Computed values

Hg3S2Te [C2], C2 atomic arrangement with 13% mixed pairs by PBE+D3(BJ) -> volumetric mass density 8.313 g/cm^3, mean nearest-neighbour distance 2.488 angstrom, unit-cell edge length a 7.455 angstrom, b lattice parameter 4.371 angstrom, length of lattice vector c 19.46 angstrom, cell angle beta (conventional cell) 90.60 degrees
Sr2LaNbO6 [P4/mmm] by DFT-PBE -> volumetric mass density 5.090 g/cm^3, mean nearest-neighbour distance 2.268 angstrom, unit-cell edge length a 4.349 angstrom, length of lattice vector c 8.678 angstrom, average distance from the La site to its 6 nearest neighbors 2.262 angstrom
cubic perovskite cesium cadmium fluoride [Pm-3m], -2.4% (001) biaxial strain by DFT-PBEsol -> volumetric mass density 5.841 g/cm^3, mean nearest-neighbour distance 2.375 angstrom, distance from cadmium to the closest atom in its first coordination shell 2.175 angstrom, longest Cd bond length in the first coordination shell 2.270 angstrom, out-of-plane strain normal to (001) 1.862 %; vs measured: unstrained CsCdF3 (perovskite (cubic), Pm-3m): density 5.639 g/cm³ (298 K, X-ray)
Sn4SeSTe2 [P4/mmm] by DFT-r2SCAN -> volumetric mass density 5.954 g/cm^3, mean nearest-neighbour distance 3.082 angstrom, unit-cell edge length a 6.165 angstrom, length of lattice vector c 6.172 angstrom, average distance from the Sn site to its 6 nearest neighbors 3.084 angstrom
Nb2HfN3 [P-3m1] by DFT-PBEsol -> volumetric mass density 10.45 g/cm^3, mean nearest-neighbour distance 2.204 angstrom, unit-cell edge length a 3.118 angstrom, length of lattice vector c 7.671 angstrom, average distance from the Hf site to its 6 nearest neighbors 2.209 angstrom
lead aluminate [Ama2] by DFT-PBE -> volumetric mass density 5.225 g/cm^3, mean nearest-neighbour distance 1.849 angstrom, unit-cell edge length a 8.585 angstrom, b lattice parameter 9.319 angstrom, length of lattice vector c 5.167 angstrom, average distance from the Al site to its 4 nearest neighbors 1.775 angstrom; vs measured: a = 8.458, b = 9.234, c = 5.07 Å (diffraction, on the paper's own axes); PbAl2O4 (P21): density 5640 kg/m³, or 5.64 g/cm³
A15 triniobium aluminide, +1% (110) biaxial strain by DFT-r2SCAN -> volumetric mass density 7.276 g/cm^3, mean nearest-neighbour distance 2.651 angstrom, distance from niobium to the closest atom in its first coordination shell 2.557 angstrom, longest Nb bond length in the first coordination shell 3.235 angstrom, out-of-plane strain normal to (110) -1.587 %; vs measured: unstrained Nb3Al (Pm-3n): density 7.29 g/cm³
spinel Co2CuSe4 [Fd-3m] by DFT (LDA) -> volumetric mass density 7.114 g/cm^3, mean nearest-neighbour distance 2.321 angstrom, unit-cell edge length a 9.756 angstrom, average distance from the Co site to its 6 nearest neighbors 2.325 angstrom